| Formula | Symmetry | Method | Result | measured |
|---|---|---|---|---|
| Au3W | Pmmn | PET-OMat-S (machine-learned potential) | shear modulus (Hill average) 44.71 GPa; Young's modulus (Hill average) 123.5 GPa; Poisson's ratio (Hill average) 0.381; longitudinal speed of sound in a polycrystal 3.536 km/s; transverse speed of sound in a polycrystal 1.551 km/s; elastic Debye temperature 201.6 K | - |
| MnO4Ti | P2_1/c | SevenNet-0 (machine-learned potential) | shear modulus (Hill average) 75.28 GPa; Young's modulus (Hill average) 196.3 GPa; Poisson's ratio (Hill average) 0.303; longitudinal speed of sound in a polycrystal 7.693 km/s; transverse speed of sound in a polycrystal 4.086 km/s; elastic Debye temperature 626.1 K | - |
| In2GaSbN4 | Amm2 | PET-OMat-S (machine-learned potential) | shear modulus (Hill average) 48.27 GPa; Young's modulus (Hill average) 125.8 GPa; Poisson's ratio (Hill average) 0.303; longitudinal speed of sound in a polycrystal 5.124 km/s; transverse speed of sound in a polycrystal 2.724 km/s; elastic Debye temperature 365.6 K | - |
| CoNiRu | P3m1 | SevenNet-0 (machine-learned potential) | shear modulus (Hill average) 45.29 GPa; Young's modulus (Hill average) 126.3 GPa; elastic constant C11 256.3 GPa; elastic constant C12 156.3 GPa; elastic constant C13 149.0 GPa; elastic constant C33 400.8 GPa | - |
| S2Sc2Te | Immm | DFT-PBEsol | shear modulus (Hill average) 32.16 GPa; Young's modulus (Hill average) 80.28 GPa; Poisson's ratio (Hill average) 0.248; longitudinal speed of sound in a polycrystal 4.982 km/s; transverse speed of sound in a polycrystal 2.883 km/s | - |
| face-centered cubic argon | - | PET-OMat-S+D3(BJ) (machine-learned potential) | shear modulus (Hill average) 1.47 GPa; Young's modulus (Hill average) 3.79 GPa; elastic constant C11 4.28 GPa; elastic constant C12 2.45 GPa; elastic constant C44 2.01 GPa; Poisson's ratio (Hill average) 0.293 | shear modulus 1 GPa (solid, 76.8 K, Hill average of single-crystal elastic constants), Young's modulus 2.6 GPa (solid, 76.8 K, Hill average of single-crystal elastic constants), C11 4.39 GPa (solid, single crystal, extrapolated to 0 K), C12 1.49 GPa (single crystal, 82 K, Brillouin scattering), C44 1.17 GPa (fcc, single crystal, 82 K, Brillouin scattering), Poisson's ratio 0.25 (solid, 0 K, sonic) |
| O5Sc2Sr2 | P4/mmm | DFT-PBEsol | shear modulus (Hill average) 31.06 GPa; Young's modulus (Hill average) 85.88 GPa; elastic constant C11 176.5 GPa; elastic constant C12 172.1 GPa; elastic constant C13 67.13 GPa | - |
| LiBiSi2O6 | R3 | CHGNet 0.3.0 (machine-learned potential) | shear modulus (Hill average) 103.0 GPa; Young's modulus (Hill average) 258.7 GPa; elastic constant C11 354.5 GPa; elastic constant C12 134.3 GPa; elastic constant C13 78.13 GPa; elastic constant C33 313.6 GPa | - |